{"formula": "Ca2Ge7O16", "sg": "P-4b2", "xc": "r2SCAN meta-GGA", "V/N [A^3/atom]": 12.0, "experimental value": "volume 11.92 Å³/atom (295 K, diffraction)"}
{"formula": "Hg2BeTe3", "sg": "Cmc21", "xc": "r2SCAN+rVV10", "V/N [A^3/atom]": 29.9}
{"formula": "CuMg14HgO16", "sg": "Pmmm", "xc": "r2SCAN+U", "V/N [A^3/atom]": 9.7}
{"formula": "RbW2O6", "sg": "R3m", "xc": "r2SCAN meta-GGA", "V/N [A^3/atom]": 15.2}